Calculated properties

magnesium titanium carbide (Mg2Ti2C) (R-3m), no spin; DFT-r2SCAN; bulk modulus B: 84 GPa
beryllium manganese nitride (Be2MnN2) (C2/c); DFT-PBE; bulk modulus B: 168 GPa
thorium tantalum nitride (ThTaN3) (Pm-3m); DFT-r2SCAN; bulk modulus B: 259 GPa
double perovskite BiNaRb2F6; DFT-PBE; bulk modulus B: 31 GPa
Re2NiIr3 intermetallic (P-62m); DFT-r2SCAN; bulk modulus B: 371 GPa
sodium barium tungsten oxide (NaBaW2O6) (P4/mmm); DFT-r2SCAN; bulk modulus B: 212 GPa
La3Ce4Th4 intermetallic (I4/mmm); DFT-r2SCAN; bulk modulus B: 38 GPa
lanthanum yttrium lead carbide (La4Y2Pb2C) (I4/mmm); r2SCAN+rVV10; bulk modulus B: 53 GPa
RbClO3 (R3m); DFT-r2SCAN; bulk modulus B: 20 GPa
gadolinium nickel iridium silicide (GdNiIrSi2) (I-4m2); DFT-r2SCAN; bulk modulus B: 157 GPa
CaF2-type NiSi2; DFT-r2SCAN; bulk modulus B: 163 GPa
NaPS3 (P21/m); DFT-r2SCAN; bulk modulus B: 13 GPa
barium gadolinium copper selenide (BaGdCuSe3) (Cmcm); r2SCAN+rVV10; bulk modulus B: 52 GPa
niobium tungsten rhenium carbide (NbWReC) (P4/nmm); DFT-r2SCAN; bulk modulus B: 326 GPa
PdSeO4 (C2/c); DFT-r2SCAN; bulk modulus B: 21 GPa
Cu2CoSnSe4 (I-42m); DFT-r2SCAN; bulk modulus B: 65 GPa; vs experimental value: bulk modulus = 51.2 GPa (stannite, ceramic, 300 K, ultrasonic)